Computed values

* ordered AlP0.375As0.625 [R3m, No. 160]: GFN1-xTB (tight binding) (remark: without LO-TO splitting) highest-frequency Γ mode without LO–TO splitting 433 cm^-1
* cubic CsPbF3 [Pm-3m], +1% uniaxial strain along [001]: CHGNet 0.3.0+D3(BJ) (machine-learned potential) (remark: without LO-TO splitting) highest-frequency Γ mode without LO–TO splitting 167 cm^-1
* zincblende Sn0.5Ge0.5: DFT (PBE) (remark: without LO-TO splitting) highest-frequency Γ mode without LO–TO splitting 217 cm^-1
* YCd [Pm-3m], on the lattice of YZn: DFT (PBEsol) (remark: without LO-TO splitting) highest-frequency Γ mode without LO–TO splitting 166 cm^-1
* BaAl4 [I4/mmm], +1.5% biaxial strain in the (001) plane: DFT-LDA (remark: without LO-TO splitting) highest-frequency Γ mode without LO–TO splitting 339 cm^-1
* Na3BiO4 [I-42m, No. 121]: DFT (r2SCAN) (remark: without LO-TO splitting) highest-frequency Γ mode without LO–TO splitting 632 cm^-1
* CdZnSeTe [P3m1, No. 156], uniaxial ε_[11-20] = +2.4%, ε⊥ = 0: DFT (PBEsol) (remark: without LO-TO splitting) highest-frequency Γ mode without LO–TO splitting 179 cm^-1
* trisilicon tetranitride (Si3N4) [I-43d, No. 220], in the Ge3N4 lattice: DFT (PBE) (remark: without LO-TO splitting) highest-frequency Γ mode without LO–TO splitting 715 cm^-1 [experimental value: unstrained Si3N4 (P63/m): highest zone-centre phonon 1047 cm⁻¹ (Raman)]
* ordered Mg0.5Zn0.5O [R-3m, No. 166], (0001) biaxial strain, ε = -1.5%: rigid-ion Morse (force field) (remark: without LO-TO splitting) highest-frequency Γ mode without LO–TO splitting 722 cm^-1
* ordered Si0.5Sn0.5 [F-43m, No. 216]: RPBE (remark: without LO-TO splitting) highest-frequency Γ mode without LO–TO splitting 329 cm^-1
* ordered GeS1.5Te0.5 [R-3m, No. 166]: SevenNet-l3i5 (machine-learned potential) (remark: without LO-TO splitting) highest-frequency Γ mode without LO–TO splitting 306 cm^-1
* D03 Fe3Ga [Fm-3m, No. 225]: DFT (PBE) (remark: without LO-TO splitting) highest-frequency Γ mode without LO–TO splitting 274 cm^-1